Calculated properties

VTaCO (P-6m2, No. 187) (in the VTaCN lattice) was studied in GGA-PBEsol, where its ⟨dNN⟩ equals 2.033 angstrom and its average of the 5 shortest interatomic distances from the O site equals 2.068 angstrom.

Within r²SCAN, B2 LuAu is found to have a λ of 0.485 and an average distance an electron travels between collisions at room temperature of 6.317 nm.

antifluorite Mg2Ge was studied in MS2, where its computed Eg (direct) equals 1.469 eV. In experiments on Mg2Ge (Fm-3m), the smallest direct gap is 1.64 eV.

Within GGA-PBEsol, CsRbPdC2 (P3m1, No. 156) is found to have a Hill shear modulus of 13.53 GPa, a modulus of elasticity (Hill average) of 35.81 GPa, a largest normal-mode wavenumber at the simulation cell's Brillouin-zone center of 1828 1/cm, a mixing enthalpy with respect to P-3m1 Rb2PdC2 and P-3m1 Cs2PdC2 of 5.988 meV/atom and a Poisson's ratio (Voigt–Reuss–Hill average) of 0.323.

rock-salt ZrN (Fm-3m, No. 225) (biaxial ε∥ = -1.5%, (001) plane) was studied in GGA-PBEsol, where its room-temperature resistivity equals 10 micro-ohm cm. In the lab, unstrained ZrN (rock-salt, Fm-3m) shows a resistivity of 13.6 μΩ cm (bulk, approximate).

rock-salt SrO (Fm-3m) was studied in GGA-PBEsol, where its mean atomic volume equals 17 Å³ per atom. In experiments on SrO (Fm-3m), the volume is 17.18 Å³/atom (diffraction).

ZrSiC2 (P3m1, No. 156) was studied in GGA-PBEsol, where its computed Eg (direct) equals 0.832 eV.

hexagonal LiO (P63/mmc) (+1.5% biaxial strain in the (11-20) plane) was studied in PBE+D4, where its computed VBM–CBM gap equals 2.2 eV. In experiments on unstrained LiO (P63/mmc), the optical gap is 3.0 eV (powder, 295 K, UV/Vis diffuse reflectance).